{"compound": "Ga₂AlAsSe₃", "space_group": "P1", "method": "DFT-r2SCAN", "electronic permittivity by r2SCAN": 7.65}
{"compound": "Hg₂Ge₂AsP₃", "space_group": "C2", "method": "DFT-HSE06", "volume [Å³/atom]": 23}
{"compound": "Na₅AgO₄ (sodium silver oxide)", "space_group": "C2/m", "method": "DFT-r2SCAN", "magnetic moment [μB/atom]": 0.0}
{"compound": "intermetallic Ti₆NbRh₅", "space_group": "Immm", "system": "compare: mixture", "method": "LDA against the same mixture relaxed again", "energy in LDA above the mixture of its competing phases [meV per atom]": -36}
{"compound": "ordered Hf₀.₂₅Zr₀.₇₅N", "space_group": "R3̄m", "system": "dilute Re solute", "method": "DFT-r2SCAN", "heat of solution of Re [eV]": 2.01, "heat of solution of Re at saturation [eV]": 2.01, "change of volume by one atom of Re [Å³]": -3.4}
{"compound": "Zr₂Co₃Ge₄ (zirconium cobalt germanide)", "space_group": "Cmce", "system": "(001) slab, no spin", "method": "DFT-r2SCAN", "surface energy [J/m2]": 1.7}
{"compound": "InNb6Te3Se5", "space_group": "P-6", "method": "r²SCAN+rVV10", "formation energy [eV/atom]": -0.8}
{"compound": "SrCu4In2", "space_group": "I4/mcm", "system": "(100) surface", "method": "DFT-r2SCAN", "remark": "on (100), C next to Cu and Sr, H to Cu", "barrier to splitting adsorbed CH4 in r2SCAN [eV]": 1.54, "barrier to splitting gaseous CH4 in r2SCAN [eV]": 1.356, "energy of CH4's fragments side by side in r2SCAN [eV]": 0.56, "transition-state energy for splitting CH4 in r2SCAN [eV]": 1.36}
{"compound": "Ti₄Cr₂Ge₅ (titanium chromium germanide)", "space_group": "Ibam", "method": "DFT-r2SCAN", "bulk modulus [GPa]": 120}
{"compound": "α-Bi₂O₃", "space_group": "P2₁/c", "method": "r²SCAN+rVV10", "magnetic moment [μB/atom]": 0.0}
{"compound": "BeTe (beryllium telluride)", "space_group": "F4̄3m", "system": "(110) slab", "method": "G0W0@r²SCAN, with the vacuum from r²SCAN", "electron affinity by G0W0 [eV]": 3.14, "ionisation energy by G0W0 at the most stable face [eV]": 6.40}
{"compound": "Bi₄SiSe₇", "space_group": "P3̄m1", "method": "DFT-HSE06", "computed band gap [eV]": 0.6}
{"compound": "Ag₂CdSiS₄", "space_group": "Pc", "method": "DFT-r2SCAN", "formation energy [eV/atom]": -0.6}
{"compound": "FeNi9Ga2", "space_group": "P4/mmm", "system": "(113) surface", "method": "DFT-r2SCAN", "work function [eV]": 4.8}
{"compound": "LiGaGe-type LiZnSb", "system": "(101̄0) slab", "method": "DFT-r2SCAN", "remark": "on (10−10), next to Sb and Zn", "barrier to splitting adsorbed H2 in r2SCAN [eV]": 1.14, "barrier to splitting gaseous H2 in r2SCAN [eV]": 1.075, "energy of H2's fragments side by side in r2SCAN [eV]": 0.71, "transition-state energy for splitting H2 in r2SCAN [eV]": 1.08}
{"compound": "Mn₂Fe(CN)₆", "space_group": "P3̄1m", "system": "Mgᵢ defect", "method": "DFT-r2SCAN", "change of the cell's net moment with one Mg atom added [μB]": 2}
{"compound": "LiBa₈Ag₇Te₈F₈", "space_group": "I4̄m2", "method": "DFT-HSE06", "computed band gap [eV]": 2.6}
{"compound": "In₃₁SbTe₃₂S₁₆", "space_group": "Cm", "method": "HSEsol", "magnetic moment [μB/atom]": 0.0}
{"compound": "Sr₆Si₂O", "space_group": "P2₁/c", "system": "Cᵢ defect", "method": "the study of a defect (r²SCAN, against HSE06's band edges)", "defect's formation energy in mid-gap, under the growth that favours it [eV]": 0.92, "interstitial's formation energy in mid-gap, from its element [eV]": 0.63}
{"compound": "ThWGe2", "space_group": "Pnma", "system": "(112) surface", "method": "r²SCAN+rVV10", "remark": "perhaps lowered by a distortion", "surface energy [J/m2]": 1.4}
{"compound": "intermetallic Fe₃CoGa", "space_group": "R3̄m", "system": "(112̄0) slab", "method": "DFT-r2SCAN", "work function [eV]": 4.7}
{"compound": "D019 Ti3In", "space_group": "P63/mmc", "method": "r²SCAN+rVV10", "density [g/cm³]": 6.02, "energy above competing phases [meV/atom]": 18, "cohesive energy [eV/atom]": 4.54, "states at Fermi level [per eV per atom]": 0.67}
{"compound": "Y₄Pd₁₂P (yttrium palladium phosphide)", "space_group": "Im3̄m", "system": "(110) slab", "method": "DFT-r2SCAN", "surface energy [J/m2]": 1.6}
{"compound": "Pt₁₅Sc₁₆VO₅₆ (platinum scandium vanadium oxide)", "space_group": "R3̄m", "method": "DFT-r2SCAN", "volume [Å³/atom]": 11}
{"compound": "NaCuMnSe₂ (sodium copper manganese selenide)", "space_group": "P3m1", "method": "r²SCAN+rVV10", "density [g/cm³]": 4.90, "energy above competing phases [meV/atom]": 13, "cohesive energy [eV/atom]": 3.66}
{"compound": "TaO₂ (tantalum oxide)", "space_group": "P2₁/c", "method": "DFT-r2SCAN", "formation energy [eV/atom]": -2.9}
{"compound": "Bi₂NiO₆ (bismuth nickel oxide)", "space_group": "P4₂/mnm", "system": "neutral V_O defect", "method": "DFT-r2SCAN", "change of the net moment by a vacancy [μB]": 0.59}
{"compound": "LiRh₂Si₂ (lithium rhodium silicide)", "space_group": "P4/mbm", "system": "(201) slab", "method": "DFT-PBEsol", "surface energy [J/m2]": 1.6}
{"compound": "monoclinic NaNiO₂", "method": "r²SCAN+U", "volume [Å³/atom]": 10, "measured": "volume = 9.98 Å³/atom (diffraction)"}
{"compound": "intermetallic HoCuAl", "space_group": "P6̄2m", "method": "DFT-r2SCAN", "volume [Å³/atom]": 19}
{"compound": "intermetallic Th₂Au₂Cd", "space_group": "P4/mbm", "system": "(201) slab", "method": "the study of adsorption in BEEF-vdW (on RPBE's structures)", "spread of the adsorption energy of H over BEEF-vdW's ensemble [eV]": 0.12, "spread of the adsorption energy of CO over BEEF-vdW's ensemble [eV]": 0.28, "spread of the adsorption energy of H less that of CO over BEEF-vdW's ensemble [eV]": 0.20}
{"compound": "intermetallic MnFeGa₂", "space_group": "I4/mmm", "system": "(112) slab, slab: large", "method": "the study of adsorption in BEEF-vdW (on RPBE's structures)", "spread of the adsorption energy of O over BEEF-vdW's ensemble [eV]": 0.30}